First-principles data

Calculations on an Al-for-Ga substitution (Al_Ga) in CaPd2Ga3 (space group P6/mmm) (1 of 18 replaced) with r²SCAN yield a substitutional energy of -0.23 eV.
Calculations on the (110) face of Mg5Zn (space group P4/mmm) (6.7-Å-thick slab) with HSE yield a work function Φ of 3.65 eV.
With GGA-PBEsol, we obtain for a (11-20) film of CaCu2Al (about 10 Å thick) a work function Φ of 3.86 eV.
With HSE, we obtain for a La-for-Y substitution (La_Y) in CaYPd5Si2 (space group P4/mmm) (1 of 4 replaced) an electronic density of states near the Fermi level (within about 0.4 eV) of 0.388 states/eV per atom.
With r²SCAN, we obtain for a Bi-for-Sb substitution (Bi_Sb) in Zr6PtSb2 (space group P31m) (1 of 12 replaced) an electronic density of states near the Fermi level (within about 0.4 eV) of 0.659 states/eV per atom.
With HSE, we obtain for an As-for-Si substitution (As_Si) in GdMnSi (space group P4/nmm) (1 of 8 replaced) an electronic density of states near the Fermi level (within about 0.4 eV) of 0.448 states/eV per atom, a spin polarization near the Fermi level of -19.55 %, a total spin moment per cell of 90.97 μB and a highest spin moment of any atom of 7.341 μB.
Calculations on the (110) surface of ZrPbO4 (space group I41/a) (5.5 Å film) with r²SCAN yield a calculated minimum vertical band gap of 0.890 eV.
With HSE, we obtain for an Au-for-Pt substitution (Au_Pt) (site 1 of 2) in TiAl3-type VPt3 (1 of 24 replaced) an electronic density of states near the Fermi level (within about 0.4 eV) of 0.533 states/eV per atom, a spin polarization near the Fermi level of 32.63 %, a total spin moment per cell of 10.59 μB and a highest spin moment of any atom of 1.895 μB.
Calculations on a neutral Ga-on-Al antisite in CaGa3Al (space group I4mm) (25-atom cell, from the pure elements) with r²SCAN yield a formation enthalpy of -0.23 eV.
Calculations on a neutral Te-on-Ti antisite defect (Te_Ti) in Na2TiTeO6 (space group R-3) (40 atoms/cell) with HSE yield a calculated maximum bandgap in the neighbourhood of the Fermi energy of 1.927 eV and a calculated HOMO-LUMO gap of 1.927 eV.
Calculations on an In-for-Sn substitution (In_Sn) (11-fold site) in Sr3Sn5 (space group Cmcm) (1 of 20 replaced) with HSE (remark: doubtful: it includes the strain energy of another functional's geometry) yield a substitutional energy of 0.12 eV.
With r2SCAN+rVV10, we obtain for the (11-20) face of hexagonal cesium vanadium trichloride (7.2-Å-thick slab) (remark: not the ground state) a net magnetization of 0.60 μB/atom.
With r²SCAN, we obtain for a Sn-for-Al substitution (Sn_Al) in CuGa4Al (space group I4/mcm) (1 of 4 replaced) an electronic density of states near the Fermi level (within about 0.4 eV) of 0.326 states/eV per atom.
With r2SCAN+D3(BJ)-ATM, we obtain for Ag3Cu (space group R-3m) a cell volume per atom of 15.7 Å^3/atom.
With GGA-PBEsol, we obtain for Hf4AlC3 (space group P63/mmc) an elastic modulus C33 of 320.0 GPa, an elastic modulus C44 of 136.0 GPa and a Poisson's ratio (Hill) of 0.188.
Calculations on an Ir-for-Zn substitution (Ir_Zn) in zinc peroxide (space group Pa-3) (1 of 8 replaced) with r²SCAN yield a total spin moment per cell of 1 μB and a highest spin moment of any atom of 0.086 μB.
Experiment gives RbTmO2 (R-3m) a volume of 16.57 Å³/atom (diffraction). Calculations on RbTmO2 (space group R-3m) with r²SCAN yield a cell volume per atom of 16.6 Å^3/atom.
Calculations on a neutral Al vacancy (next to 5 Al and 7 Ti) in Ti4NbAl5 (space group Cm) (30-atom cell) with r²SCAN yield an average displacement of first-nearest-neighbor atoms away from the defect site of -0.010 angstrom and a maximum change in position of a host atom of 0.115 angstrom.
With r2SCAN+rVV10, we obtain for a neutral Co-on-Nb antisite defect (Co_Nb) in Nb4CoAs (space group P4/mcc) (relative to the pure elements, supercell of 24 atoms) a formation enthalpy of 1.82 eV.
With HISS, we obtain for the (110) surface of NbIr8 (space group I4/mmm) (11.6 Å film) (remark: doubtful: it includes the strain energy of another functional's geometry) a surface energy of 3.41 J m-2.
Calculations on the (110) face of ScHfCo2 (space group P4/mmm) (6.6-Å-thick slab) with PET-OMat-S (machine-learned potential) yield a surface energy of 1.65 J m-2.
With rev-vdW-DF2, we obtain for Mg3VRh4 (space group R-3m) an electronic density of states near the Fermi level (within about 0.2 eV) of 0.445 states/eV per atom.
With r²SCAN, we obtain for the (001) face of Co6Cu (space group C2/m) (22.0-Å-thick slab) a work function Φ of 4.50 eV.
Calculations on a sheet of Fe2NiTe2 (space group Ibam) (2 layers) with rVV10 yield a calculated energy gap of 0.00 eV.
With vdW-DF-C09, we obtain for the (10-10) face of Ca2HfIr3 (space group P63/mmc) (14.7-Å-thick slab) a work function Φ of 2.62 eV.
With HSE, we obtain for Ti13Si3 (space group Pmm2) an electronic density of states near the Fermi level (within about 0.4 eV) of 0.638 states/eV per atom.
With HSE, we obtain for a neutral Zr-on-Ta antisite defect (Zr_Ta) (site 2 of 2) in ZrTa3C4 (space group I4/mmm) (40 atoms/cell) an electronic density of states near the Fermi level (within about 0.4 eV) of 0.239 states/eV per atom.
With GGA-PBEsol, we obtain for an Ir-for-Co substitution (Ir_Co) (site 2 of 3) in Ru2Co3Ni5 (space group P3m1) (8.33% Ir doping) an a of 2.545 angstrom, a lattice parameter c of 20.10 angstrom, an avg. dopant–NN distance (12 neighbors) of 2.536 angstrom and a relative variation of the volume per atom of 0.914 %.
Calculations on the (10-10) surface of CsKNa2Te2 (space group P-3m1) (13.9 Å film) with sX-LDA yield an IP of 4.39 eV.
Calculations on a neutral S-on-Se antisite defect (S_Se) in Ta2ReS5Se (space group Cm) (relative to the pure elements, supercell of 36 atoms) with optB88-vdW (remark: doubtful: it includes the strain energy of another functional's geometry) yield a formation enthalpy of -0.75 eV.
Calculations on Ta3WCu4Al4 (space group Cm) with r²SCAN yield an a of 8.460 angstrom, a b-axis lattice constant of 5.002 angstrom and a lattice parameter c of 7.989 angstrom.
With r²SCAN, we obtain for a Be-for-Mg substitution (Be_Mg) in chalcopyrite magnesium germanium arsenide (1 of 10 replaced) a substitutional energy of 0.96 eV.